Within r2SCAN meta-GGA, GaRuO4 (space group P21/c) is found to have a largest atomic moment of 1.40 μB, a magnetisation of 0.00 T and a lead of parallel spins over the best other order of -153 meV per magnetic atom.
Ti₄MnBi₂ (space group I4/mcm, tetragonal) was studied in r2SCAN meta-GGA, where its largest atomic moment equals 2.33 μB, its magnetisation equals 0.08 T, its size of the spin polarisation at Fermi level equals 78 % and its lead of parallel spins over the best other order equals 27 meV per magnetic atom.
Ce2Mn3Cu9As7 (space group P-6) was studied in r2SCAN meta-GGA, where its largest atomic moment equals 4.09 μB, its magnetisation equals 0.00 T and its size of the spin polarisation at Fermi level equals 0.00 %.
Within r2SCAN meta-GGA, Nb₈CrRh₂₃ (space group P4/mmm, tetragonal) is found to have a largest atomic moment of 2.85 μB, a magnetisation of 0.06 T, a size of the spin polarisation at Fermi level of 7 % and a lead of parallel spins over the best other order of 23 meV per magnetic atom.
Li₃Ce₄O₄S₄ (space group I4̄2m, tetragonal) was studied in r2SCAN meta-GGA (remark: the magnetic order is undecided), where its largest atomic moment equals 0.72 μB and its magnetisation equals 0.00 T.
TcCd₁₁As₂₄ (space group C222, orthorhombic) was studied in r2SCANh, where its largest atomic moment equals 2.20 μB and its magnetisation equals 0.04 T.
SnMo₃₁S₆₄ (space group P6̄m2, hexagonal) was studied in r2SCAN+rVV10, where its largest atomic moment equals 0.29 μB, its magnetisation equals 0.00 T and its lead of parallel spins over the best other order equals -19 meV per magnetic atom.
Within r2SCAN+rVV10, In₃₆ReTe₁₈Se₁₇ (space group P3m1, trigonal) (remark: the magnetic order is undecided) is found to have a largest atomic moment of 2.27 μB, a magnetisation of 0.02 T and a lead of parallel spins over the best other order of 1 meV per magnetic atom.
Within r2SCAN meta-GGA, Co6AlSi (space group P4/mmm) is found to have a largest atomic moment of 1.95 μB, a magnetisation of 1.20 T, a size of the spin polarisation at Fermi level of 24 % and a lead of parallel spins over the best other order of 151 meV per magnetic atom.
Within r2SCAN meta-GGA, Sc₂V₄O₉ (space group P3̄c1, trigonal) is found to have a largest atomic moment of 1.46 μB, a magnetisation of 0.00 T and a lead of parallel spins over the best other order of -18 meV per magnetic atom.
Ca2AlO4 (space group I4/mmm) was studied in r2SCAN+rVV10, where its largest atomic moment equals 0.25 μB, its magnetisation equals 0.15 T, its size of the spin polarisation at Fermi level equals 95 % and its lead of parallel spins over the best other order equals 10 meV per magnetic atom.
FeCoGa (space group P3̄m1, trigonal) was studied in r2SCAN meta-GGA, where its largest atomic moment equals 2.96 μB, its magnetisation equals 1.27 T, its size of the spin polarisation at Fermi level equals 21 % and its lead of parallel spins over the best other order equals 51 meV per magnetic atom.
PdSb₂O₆ (space group P3̄1m, trigonal) was studied in r2SCAN meta-GGA, where its largest atomic moment equals 1.37 μB, its magnetisation equals 0.00 T and its lead of parallel spins over the best other order equals -36 meV per magnetic atom.
Within r2SCAN+U, CoTe₂O₅ (space group Pbcn, orthorhombic) is found to have a largest atomic moment of 2.64 μB, a magnetisation of 0.00 T and a lead of parallel spins over the best other order of -5 meV per magnetic atom.
As measured, HoVO3 (Pnma) has an ordered moment of 6.9 μB (single crystal, for Ho, 6 K, single-crystal neutron diffraction). perovskite HoVO₃ was studied in r2SCAN+U+rVV10 (remark: 4f moments left out), where its largest atomic moment equals 1.46 μB, its magnetisation equals 0.00 T and its lead of parallel spins over the best other order equals -28 meV per magnetic atom.
Within r2SCAN+U, Cu₈CoMn₇O₁₆ (space group P1̄, triclinic) (remark: the magnetic order is undecided) is found to have a largest atomic moment of 3.44 μB, a magnetisation of 0.95 T, a size of the spin polarisation at Fermi level of 100 % and a lead of parallel spins over the best other order of 2 meV per magnetic atom.
GdTa3O9 (space group P21/m) was studied in r2SCAN meta-GGA (remark: the magnetic order is undecided), where its largest atomic moment equals 6.89 μB, its magnetisation equals 0.00 T and its lead of parallel spins over the best other order equals 0.0 meV per magnetic atom.
Within r2SCAN meta-GGA, Fe7Al (space group I4/mmm) is found to have a largest atomic moment of 2.70 μB, a magnetisation of 2.16 T, a size of the spin polarisation at Fermi level of 27 % and a lead of parallel spins over the best other order of 89 meV per magnetic atom.
Within r2SCAN meta-GGA, Ni₂Pt₅Si (space group Pbam, orthorhombic) is found to have a largest atomic moment of 1.02 μB, a magnetisation of 0.00 T, a size of the spin polarisation at Fermi level of 0.00 % and a lead of parallel spins over the best other order of -22 meV per magnetic atom.
Sc₃CrO₆ (space group R3̄, rhombohedral) was studied in r2SCAN meta-GGA (remark: the magnetic order is undecided), where its largest atomic moment equals 2.43 μB, its magnetisation equals 0.00 T and its lead of parallel spins over the best other order equals -1 meV per magnetic atom.
Within r2SCAN+rVV10, Zr₅CoSb₃ (space group P6₃/mcm, hexagonal) is found to have a largest atomic moment of 1.36 μB, a magnetisation of 0.00 T, a size of the spin polarisation at Fermi level of 0.00 % and a lead of parallel spins over the best other order of -8 meV per magnetic atom.
Pt₁₅Sc₁₆RhO₅₆ (space group R3̄m, rhombohedral) was studied in r2SCAN meta-GGA (remark: the magnetic order is undecided), where its largest atomic moment equals 0.51 μB and its magnetisation equals 0.01 T.
Within r2SCAN meta-GGA, Y4Fe3Al16 (space group Pm) is found to have a largest atomic moment of 1.81 μB, a magnetisation of 0.00 T, a size of the spin polarisation at Fermi level of 0.00 % and a lead of parallel spins over the best other order of -50 meV per magnetic atom.
Within r2SCAN meta-GGA, Mo3Cr13 (space group Amm2) is found to have a largest atomic moment of 2.48 μB, a magnetisation of 0.01 T, a size of the spin polarisation at Fermi level of 2 % and a lead of parallel spins over the best other order of -247 meV per magnetic atom.
Ce₂NiRh₃ (space group R3̄m, rhombohedral) was studied in r2SCAN meta-GGA, where its largest atomic moment equals 0.73 μB, its magnetisation equals 0.16 T, its size of the spin polarisation at Fermi level equals 54 % and its lead of parallel spins over the best other order equals 10 meV per magnetic atom.
Within r2SCAN meta-GGA, Hf₂CuAl₃ (space group R3̄m, rhombohedral) (remark: the magnetic order is undecided) is found to have a largest atomic moment of 0.18 μB, a magnetisation of 0.07 T, a size of the spin polarisation at Fermi level of 17 % and a lead of parallel spins over the best other order of 3 meV per magnetic atom.
Mo₃₁O₄₅(SeO₃) (space group R3, rhombohedral) was studied in r2SCAN+U (remark: the magnetic order is undecided), where its largest atomic moment equals 1.75 μB, its magnetisation equals 0.05 T and its lead of parallel spins over the best other order equals -226 meV per magnetic atom.
YMnB (space group Cmcm) was studied in r2SCAN meta-GGA, where its largest atomic moment equals 2.89 μB, its magnetisation equals 0.00 T, its size of the spin polarisation at Fermi level equals 0.00 % and its lead of parallel spins over the best other order equals -56 meV per magnetic atom.
Within r2SCAN meta-GGA, EuY (space group R3m) is found to have a largest atomic moment of 7.36 μB, a magnetisation of 0.00 T, a size of the spin polarisation at Fermi level of 0.00 % and a lead of parallel spins over the best other order of -5 meV per magnetic atom.
Within r2SCAN meta-GGA, Mn₂RhSn₃ (space group Cmmm, orthorhombic) is found to have a largest atomic moment of 3.66 μB, a magnetisation of 0.00 T, a size of the spin polarisation at Fermi level of 0.00 % and a lead of parallel spins over the best other order of -123 meV per magnetic atom.
Ca3Ni2O7 (space group Cmc21) was studied in r2SCAN+U (remark: the magnetic order is undecided), where its largest atomic moment equals 0.61 μB, its magnetisation equals 0.00 T, its size of the spin polarisation at Fermi level equals 100 % and its lead of parallel spins over the best other order equals 2 meV per magnetic atom.
LaCoGe (space group P4/nmm, tetragonal) was studied in r2SCAN meta-GGA, where its largest atomic moment equals 1.48 μB, its magnetisation equals 0.00 T, its size of the spin polarisation at Fermi level equals 0.00 % and its lead of parallel spins over the best other order equals -33.4 meV per magnetic atom.